## Nb2Fe3Co (P63/mmc, no. 194), Zn substitutional on Fe, 1 in 18
r²SCAN results
lattice constant a: 4.888 Å
lattice constant c: 7.890 Å
mean distance from the doped site to its 6 nearest neighbours: 2.479 Å
change in volume per atom: 0.191 %

## In3GaN4 (P-4m2)
r²SCAN results
lattice constant a: 3.434 Å
lattice constant c: 9.806 Å

## TiCoP (Pnma, no. 62)
r²SCAN results
lattice constant a: 6.001 Å
lattice constant b: 3.532 Å
lattice constant c: 6.788 Å
density: 6.360 g/cm³
mean distance to the nearest neighbour: 2.323 Å
shortest distance between two atoms: 2.232 Å

## ordered BeCd0.25Zn0.75Te2 (P3m1, no. 156), Bi substitutional on Zn (site 2 of 3), 16.7% Bi
r²SCAN results
lattice constant a: 4.166 Å
lattice constant c: 28.70 Å
mean distance from the doped site to its 4 nearest neighbours: 3.145 Å
change in volume per atom: 2.414 %

## Li2CaAg2P2 (R-3m, no. 166)
r²SCAN results
lattice constant a: 4.318 Å
lattice constant c: 22.73 Å
density: 4.501 g/cm³
mean distance to the nearest neighbour: 2.606 Å
shortest distance between two atoms: 2.511 Å

## CaAu2Al (R-3m, no. 166), Mg substitutional on Ca, 1 in 8
r²SCAN results
lattice constant a: 4.450 Å
lattice constant c: 14.86 Å
mean distance from the doped site to its 14 nearest neighbours: 3.287 Å
change in volume per atom: -2.008 %

## PdP3 (Im-3), B substituting for P, 1 in 24
r²SCAN results
lattice constant a: 8.126 Å
mean distance from the doped site to its 4 nearest neighbours: 2.171 Å
change in volume per atom: -1.966 %

## TiSn3S4Se4 (Pm), Bi substituting for Sn (site 3 of 3), 1 in 6
r²SCAN+D3(BJ) results
lattice constant a: 6.460 Å
lattice constant b: 3.705 Å
lattice constant c: 12.09 Å
mean distance from the doped site to its 6 nearest neighbours: 2.745 Å
change in volume per atom: 1.515 %

## chalcopyrite ZnSiAs2 (I-42d, no. 122), Ga substitutional on Si, 12.5% Ga
r²SCAN results
lattice constant a: 5.590 Å
lattice constant c: 11.05 Å
mean distance from the doped site to its 4 nearest neighbours: 2.435 Å
change in volume per atom: 0.533 %

## EuIrSn2 (Cmcm, no. 63)
PBEsol results
lattice constant a: 4.351 Å
lattice constant b: 10.97 Å
lattice constant c: 7.476 Å
density: 10.83 g/cm³
mean distance to the nearest neighbour: 2.810 Å
shortest distance between two atoms: 2.727 Å
lab value: a = 4.348, b = 11.24, c = 7.512 Å (X-ray diffraction, on the paper's own axes)

## Li2AlBSe4 (C2, no. 5)
HSE06 results
lattice constant a: 8.146 Å
lattice constant b: 9.847 Å
lattice constant c: 5.760 Å
density: 3.736 g/cm³
mean distance to the nearest neighbour: 2.232 Å
mean distance from B to its 4 nearest neighbours: 2.070 Å

## CoPtF6 (R-3), Ga substituting for Co, 1 in 4
r²SCAN results
lattice constant a: 4.987 Å
lattice constant c: 13.69 Å
mean distance from the doped site to its 6 nearest neighbours: 1.899 Å
change in volume per atom: 0.245 %

## LaPt2Ga (Pnma, no. 62), Pd substitutional on Pt (5-fold site), 1 in 16
r²SCAN results
lattice constant a: 7.293 Å
lattice constant b: 4.263 Å
lattice constant c: 10.70 Å
mean distance from the doped site to its 5 nearest neighbours: 2.641 Å
change in volume per atom: -0.064 %

## WCr4 (I4/m)
r²SCAN results
lattice constant a: 6.507 Å
lattice constant c: 2.916 Å
density: 10.54 g/cm³
mean distance to the nearest neighbour: 2.493 Å
shortest distance between two atoms: 2.477 Å

## LuO2 (C2/m), Ti substituting for Lu, 1 in 8
r²SCAN results
lattice constant a: 6.666 Å
lattice constant b: 3.563 Å
lattice constant c: 6.002 Å
mean distance from the doped site to its 7 nearest neighbours: 2.069 Å
change in volume per atom: -2.696 %

## CsRb4I5 (R-3m), Sr substituting for Rb (site 2 of 2), 1 in 12
r²SCAN results
lattice constant a: 5.273 Å
lattice constant c: 65.03 Å
mean distance from the doped site to its 6 nearest neighbours: 3.366 Å
change in volume per atom: -0.087 %

## UPtAl (P-62m, no. 189), Sn substitutional on Al, 1 in 9
PBEsol results
lattice constant a: 6.902 Å
lattice constant c: 4.142 Å
mean distance from the doped site to its 12 nearest neighbours: 3.039 Å
change in volume per atom: 1.513 %

## TiMo3S7Te (P3m1, no. 156)
rVV10 results
lattice constant a: 3.265 Å
lattice constant c: 25.46 Å

## Fr2RbLuF6 (Fm-3m)
HSE06 results
lattice constant a: 9.729 Å

## SrAgIn2 (Cmcm, no. 63)
r²SCAN results
lattice constant a: 4.816 Å
lattice constant b: 11.27 Å
lattice constant c: 7.662 Å

## SrNi2Ga2 (Fddd, no. 70)
r²SCAN results
lattice constant a: 5.774 Å
lattice constant b: 10.39 Å
lattice constant c: 12.42 Å
density: 6.137 g/cm³
mean distance to the nearest neighbour: 2.522 Å
shortest distance between two atoms: 2.353 Å

## Nb3WC4 (R-3m, no. 166)
r²SCAN results
lattice constant a: 3.148 Å
lattice constant c: 30.81 Å
density: 9.622 g/cm³
mean distance to the nearest neighbour: 2.213 Å
shortest distance between two atoms: 2.189 Å

## Ge2N2O (Cm, no. 8), Se substitutional on Ge, 1 in 12
HSE06 results
lattice constant a: 5.744 Å
lattice constant b: 9.463 Å
lattice constant c: 5.118 Å
mean distance from the doped site to its 4 nearest neighbours: 1.929 Å
change in volume per atom: -0.158 %

## beta-MoSi2 (P6222), Fe substituting for Mo, 1 in 9
r²SCAN results
lattice constant a: 4.571 Å
lattice constant c: 6.551 Å
mean distance from the doped site to its 10 nearest neighbours: 2.578 Å
change in volume per atom: -0.816 %